## WMo2S4Te2 (space group Cm), sheet, 2 layers
r²SCAN+D3(BJ) results
ionization energy: 5.10 eV

## ScPd2Ni (space group P4/mmm), neutral Ni vacancy, 32-atom cell
r2SCAN results
density of states within about 0.4 eV of the Fermi level: 0.656 states/eV per atom
spin polarisation near the Fermi level: -42.63 %
largest spin moment on one atom: 0.463 μB

## YAgSe2 (space group #113), (001) surface plane, thickness t = 4.3 Å
HSEsol results
ionization energy: 6.50 eV

## InAl3N2As2 (space group #156), (11-20) surface plane, thickness t = 3.6 Å
PBEsol results
electron affinity: 3.61 eV

## V4W5 (space group #12), (010) surface plane, thickness t = 6.5 Å
HSE06 results
work function: 4.99 eV

## NaSrGaF6 (space group #149), neutral interstitial oxygen (O_i), 27-atom host supercell, chemical potentials taken from the elemental phases
LDA results
remark: doubtful: it includes the strain energy of another functional's geometry
defect formation energy: 1.95 eV

## IrRhCuSi (space group #216), palladium at the copper position (PdCu), substituted fraction x = 1/8
SevenNet-0 (machine-learned potential) results
substitution energy: 0.56 eV

## Au (space group C2/m), (100) surface, 8.9 Å film
HSE06 results
computed band gap: 0.00 eV
experiment: bulk Au (Fm-3m): band gap = 0 eV (a metal, no gap)

## Mn2Pd6Ag (space group C2/m), (001) surface, 7.8 Å film
PBEsol results
remark: not the ground state
surface energy: 2.09 J/m2

## Sr2PtNi3Sb4 (space group #115), neutral missing nickel atom (VNi) (4-fold site), 30-atom host supercell, chemical potentials taken from the elemental phases
r2SCAN results
defect formation energy: -0.20 eV

## SrLaTeSe (space group #160), (11-20) surface plane, thickness t = 8.8 Å
r2SCAN results
mean distance to the nearest neighbour: 3.047 Å
distance between the film's outermost nuclei: 7.106 Å
shortest distance between two atoms: 2.950 Å

## TiFeIrIn (space group #216), palladium at the iridium position (PdIr), substituted fraction x = 1/8
r2SCAN results
density of states within about 0.4 eV of the Fermi level: 0.715 states/eV per atom
spin polarisation near the Fermi level: -22.95 %
net spin moment of the cell: 14.13 μB
largest spin moment on one atom: 2.547 μB